Calculated properties

Formula; Space group; Case; Method; Result; experiment
monoclinic ordered CdSe0.75Te0.25; Pm, no. 6; Te_Cd (q = 0) center (site 3 of 4), 32-atom simulation cell; TASK; "net spin moment of the cell 2 μB; largest spin moment on one atom 0.524 μB"; -
trigonal sodium strontium lanthanum bromide NaSrLaBr6; P3, no. 143; Na_i (q = 0) center, 27-atom simulation cell; DD-RSH-CAM; "theoretical widest gap near the Fermi level 5.161 eV; net spin moment of the cell 1 μB; largest spin moment on one atom 0.204 μB"; -
hexagonal Mg-Ga compound Mg2Ga; P-62m, no. 189; (10-10)-oriented surface, thickness t = 20.1 Å; r²SCAN; work function 3.90 eV; -
monoclinic Ta-W compound TaW2; C2/m, no. 12; (001)-oriented surface, thickness t = 12.1 Å; PET-OMat-S (machine-learned potential); surface energy 3.30 J/m²; -
Hf2Pt2GaBi; I-42d; -; MS1; hole mass (harmonic mean over directions) 0.340 m_e; -
trigonal Ga3Al3N4As2; P3m1, no. 156; V_N (q = 0) center (site 4 of 4), 36-atom simulation cell; HSEsol; density of states within about 0.4 eV of the Fermi level 0.149 states/eV per atom; -
Be2HgZn3S6; C2; (100) surface, 11.1 Å film; GGA-PBEsol; ionization energy 6.03 eV; -
RuCo2Ni3Al6; P2/m; -; AM05; "density of states within about 0.4 eV of the Fermi level 0.441 states/eV per atom; spin polarisation near the Fermi level 2.46 %; largest spin moment on one atom 0.212 μB"; -
orthorhombic bismuth gallium oxide BiGaO3; Pcca, no. 54; As_Ga center, 25% As doping; r²SCAN; "lattice constant a 5.429 Å; lattice constant b 5.124 Å; lattice constant c 10.71 Å; mean distance from the doped site to its 4 nearest neighbours 2.102 Å; change in volume per atom 5.979 %"; -
tetragonal Zr-Mn-Zn compound Zr3Mn2Zn; P4/mmm, no. 123; -; MS1; density of states within about 0.2 eV of the Fermi level 0.661 states/eV per atom; -
trigonal Ba2H3I; P-3m1, no. 164; -; r²SCAN; "lattice constant a 4.507 Å; lattice constant c 8.087 Å"; a = 4.519 Å (single crystal, single-crystal X-ray diffraction)
TiNbSi2As2; P4mm; Mo substituting for Ti, 1 in 4; DFT-LDA; density of states within about 0.4 eV of the Fermi level 0.293 states/eV per atom; -